Calculations on Pt3Co3Mg2C2 (P-4m2, #115) with PBEsol yield a calculated band gap of 0.0 eV.
Calculations on RbKNb2O6 (P4/mmm) (-0.8% uniaxial strain along [001]) with PBEsol yield a conduction-band effective mass of 0.38 mₑ.
Calculations on NiPtCoFe (Pmmm, #47) ((001) plane strained biaxially by +1.6%) with PW91 yield a near-Fermi-level density of states (DOS, window half-width ≈ 0.2 eV) of 0.735 states/eV per atom, a ⟨vF⟩ of 3.304 10⁵ m/s, a spin polarisation near the Fermi level of -52.40 %, a largest single-site spin moment (m_max) of 2.950 μ_B, an E_strain of 6.515 meV atom⁻¹ and an average in-plane stress (σxx + σyy)/2 (tensile > 0) of 4.440 GPa.
With PBEsol, we obtain for Cd2PtLi (Fm-3m, #225) (constrained to the LiPtIn2 lattice) an average nearest-neighbor distance ⟨dNN⟩ of 2.817 angstrom and a Cd-site bond length averaged over the 8 nearest neighbours of 2.817 angstrom.
Calculations on MnGa2S4 (manganese thiogallate) (I-4, #82) (↑↓↑↓ spin stacking of (001) planes) with PBEsol yield an atomic volume of 21 A^3/atom. Measurements on MnGa2S4 (C2/c) find a volume of 20.77 Å³/atom (diffraction).
Calculations on InAl5N4As2 (Cm, #8) with PBEsol yield a crystallographic density Dx of 4.312 g/cc, an average nearest-neighbor distance ⟨dNN⟩ of 2.026 angstrom, a lattice parameter a of 12.77 angstrom, a b-axis lattice constant of 3.452 angstrom, a c of 8.207 angstrom and a conventional unit cell angle β of 104.0 °.
Calculations on AlInS3 (P6_3/mmc, #194) (P = 6 GPa) with HSE06@PBE yield a calculated lowest direct bandgap of 2.486 eV.
With PBE, we obtain for PdNiSi2 (Pmc21) a largest Pd–ligand distance in the first coordination shell of 2.818 angstrom.
Calculations on GaB5N4As2 (P3m1, #156) with rev-vdW-DF2 yield an E_f of -0.5 eV per atom.
With SevenNet-l3i5 (machine-learned potential), we obtain for Mo2TiSiC4 (P3m1, #156) (P3m1 site ordering, fraction of unlike pairs = 30%) a VRH shear modulus G of 28.37 GPa, a VRH Young's modulus of 81.05 GPa, an elastic constant C11 of 254.0 GPa, an elastic constant C12 of 155.1 GPa, an elastic constant C13 of 152.2 GPa and an elastic constant C33 of 270.1 GPa.
With r2SCAN, we obtain for ScBN2 (P3m1, #156) an atomic volume of 10 A^3/atom.
With PBEsol, we obtain for VTiO4 (P-42_1m, #113) an atomic volume of 10 A^3/atom.
Calculations on Ti3PtSi4 (Pm) with LAK (remark: doubtful: it includes the strain energy of another functional's geometry) yield an E_f of -0.5 eV per atom.
Calculations on BaCaTi2O6 (P4mm) (-3% biaxial strain in the (001) plane) with PBE yield a lattice parameter a of 3.774 angstrom, a c of 9.454 angstrom, a crystallographic density Dx of 4.551 g/cc, an average nearest-neighbor distance ⟨dNN⟩ of 2.000 angstrom, a shortest Ba–neighbor distance in the first coordination shell of 2.695 angstrom and a largest Ba–ligand distance in the first coordination shell of 2.806 angstrom.
With RPBE, we obtain for Mn2OS (P-4m2, #115) (remark: doubtful) a mh* (harmonic average over directions) of 0.647 mₑ.
With PBEsol, we obtain for Cd4BeSe2Te3 (Cm, #8) (+2% [001] uniaxial strain) an atomic volume of 29 A^3/atom.